Computed values

Formula, Symmetry, System, Functional, Result, experimental value
Fe2Co3Ag3, P4mm, +1.5% strain applied along the [001] axis, PBEsol, cell parameter a 3.799 Å; unit-cell parameter c 7.319 Å; ρ 9.622 g/cm³; average nearest-neighbor distance 2.507 Å; minimum first-shell distance around Co 2.398 Å; longest Co bond length in the first coordination shell 2.734 Å, -
NbWS2Te2, P-6m2, "(0001) biaxial strain, ε = -2.4%", rev-vdW-DF2, cell parameter a 3.332 Å; unit-cell parameter c 13.16 Å; ρ 7.824 g/cm³; average nearest-neighbor distance 2.601 Å; minimum first-shell distance around W 2.723 Å; longest W bond length in the first coordination shell 2.723 Å, -
MnP-type NiSi, Pnma, -, PBE, cell parameter a 5.186 Å; lattice parameter b 3.357 Å; unit-cell parameter c 5.618 Å; ρ 5.894 g/cm³; average nearest-neighbor distance 2.287 Å; minimum first-shell distance around Ni 2.287 Å, "a = 5.178, b = 3.331 Å (orthorhombic Pnma, Pnma setting, powder XRD, on the paper's own axes), density = 5.86 g/cm³ (B31 (MnP type))"
ZrTiO4, Pmn21, "(001) biaxial strain, ε = -1%", PBEsol, cell parameter a 3.853 Å; lattice parameter b 6.171 Å; unit-cell parameter c 9.415 Å; ρ 3.013 g/cm³; average nearest-neighbor distance 1.884 Å; minimum first-shell distance around O 1.796 Å, "unstrained ZrTiO4 (orthorhombic, Pbcn): density = 5.15 g/cm³ (theoretical density from unit cell)"
Al4AsSb3, Cmmm, -, r²SCAN, cell parameter a 6.958 Å; lattice parameter b 13.92 Å; unit-cell parameter c 3.454 Å; ρ 5.442 g/cm³; average nearest-neighbor distance 2.883 Å, -
Cd2P2O7, C2/m, at a pressure of 3 GPa, r²SCAN, cell parameter a 6.785 Å; lattice parameter b 8.837 Å; unit-cell parameter c 4.568 Å; ρ 4.926 g/cm³; average nearest-neighbor distance 1.650 Å; ⟨d⟩ from the Cd site to its 6 NNs 2.283 Å, Cd2P2O7 (P-1) at ambient pressure: density = 4.965 g/cm³
Cu2InAlO4, P2/m, +1.5% strain applied along the [010] axis, PBEsol, cell parameter a 5.388 Å; lattice parameter b 3.106 Å; unit-cell parameter c 5.958 Å; ρ 5.831 g/cm³; average nearest-neighbor distance 1.883 Å; minimum first-shell distance around Al 1.894 Å, -
ScAg2, I4/mmm, +0.5% strain applied along the [110] axis, PBE, cell parameter a 3.575 Å; unit-cell parameter c 8.959 Å; ρ 7.561 g/cm³; average nearest-neighbor distance 2.928 Å; minimum first-shell distance around Ag 2.928 Å; longest Ag bond length in the first coordination shell 2.991 Å, "unstrained ScAg2 (MoSi2 type, I4/mmm): a = 3.519, c = 8.992 Å"
MoVS2Se2, P3m1, "(0001) biaxial strain, ε = +1.5%", PBE+D3(BJ), cell parameter a 3.262 Å; unit-cell parameter c 12.05 Å; ρ 5.516 g/cm³; average nearest-neighbor distance 2.427 Å; minimum first-shell distance around S 2.352 Å; longest S bond length in the first coordination shell 2.413 Å, -
SnGeTe2, Cm, -, PBEsol, cell parameter a 7.502 Å; lattice parameter b 4.289 Å; unit-cell parameter c 7.471 Å; ρ 6.535 g/cm³; average nearest-neighbor distance 2.918 Å; angle between the a and c axes of the conventional cell 109.3 degrees, -
MgPdF4, Cmmm, -, PBE, cell parameter a 6.743 Å; lattice parameter b 6.795 Å; unit-cell parameter c 3.382 Å; ρ 4.430 g/cm³; average nearest-neighbor distance 2.054 Å; minimum first-shell distance around F 1.991 Å, -
MoPI, P-6m2, at 1.5 GPa, rev-vdW-DF2, cell parameter a 3.373 Å; unit-cell parameter c 12.28 Å; ρ 6.966 g/cm³; average nearest-neighbor distance 2.615 Å, -